Within HSE06@PBE, ordered Ga$_{0.5}$Al$_{0.5}$As (space group P3m1) (fixed GaAlP$_2$ cell) is found to have a calculated electronic band gap of 1.71 eV.
K$_2$TaCl$_6$ (space group Fm$\bar{3}$m) was studied in PBE, where its electronic density of states near the Fermi level (within about 0.2 eV) equals 0.798 states/eV per atom.
ordered Ge$_{0.5}$Si$_{0.5}$C (space group Pmm2) was studied in GLLB-SC, where its calculated electronic band gap equals 3.15 eV.
Within PBEsol, MgGeN$_2$ (space group R$\bar{3}$m) is found to have a polycrystalline longitudinal sound velocity of 8.582 km s⁻¹, a v$_t$ (polycrystal) of 5.284 km s⁻¹ and a Debye temperature from elastic wave velocities of 820.9 K.
Within WC, ordered SnS$_{0.5}$Se$_{0.5}$ (space group P4/mmm) (under uniaxial strain of -0.8% in the [100] direction) is found to have a lowest optical phonon frequency at Γ (imaginary shown as negative) of -54.39 cm^-1.
PbCa$_2$F$_6$ (space group P$\bar{3}$m1) was studied in HSE03, where its calculated electronic band gap equals 5.87 eV.
delta′-NbN (space group P63/mmc) was studied in r2SCAN, where its electronic density of states near the Fermi level (within about 0.2 eV) equals 0.178 states/eV per atom and its average Fermi velocity equals 4.528 10⁵ m/s.
Pb$_3$STe$_2$ (space group I4/mmm) (+1.6% (001) biaxial strain) was studied in PBE, where its electron effective mass equals 0.18 mₑ.
Within PBE, SiO$_2$ (space group P6$_2$22) (remark: doubtful: it includes the strain energy of another functional's geometry) is found to have a heat of formation of -2.76 eV per atom. When SiO2 (P3121) is measured, the formation enthalpy is -910.9 kJ/mol (298 K, Kubaschewski thermochemical tables).
MnFePd$_3$Ni$_3$ (space group Amm2) was studied in PET-OMat-S (machine-learned potential), where its Voigt–Reuss–Hill shear modulus equals 73.64 GPa and its VRH-averaged elastic modulus E equals 191.2 GPa.
Fe$_3$CoB$_2$ (space group Fmm2) (ε = +2.4% along [010], all other strain components zero) was studied in PBE, where its average nearest-neighbor distance equals 2.149 Å, its shortest Co–neighbor distance in the first coordination shell equals 2.175 Å and its distance from cobalt to the furthest atom in its first coordination sphere equals 2.712 Å.
A sheet of SnBiSbTe4 was studied in LDA, where its E$_{vac}$ − E$_{CBM}$ equals 4.51 eV.
Within GW (G0W0@PBE), Zr4Co4BiSb3 (space group P-43m) is found to have a calculated electronic band gap of 1.21 eV.
Within PET-MAD-S 1.6 (machine-learned potential), Sc$_2$PBr (space group P4/mmm) is found to have a lowest optical phonon frequency at Γ (imaginary shown as negative) of 25.23 cm^-1.
Within PBEsol, ordered Zr$_{0.5}$Ti$_{0.5}$N (space group P4/mmm) (+2.25% (100) biaxial strain) is found to have an electronic density of states near the Fermi level (within about 0.2 eV) of 0.423 states/eV per atom, an average Fermi velocity of 7.162 10⁵ m/s, a strain-induced change in total energy of 17.98 meV atom⁻¹ and a ⟨σ$_∥$⟩ (tension positive) of 11.52 GPa.
Li$_2$SnMoO$_6$ (space group R3) was studied in AM05, where its electron effective mass equals 0.87 mₑ.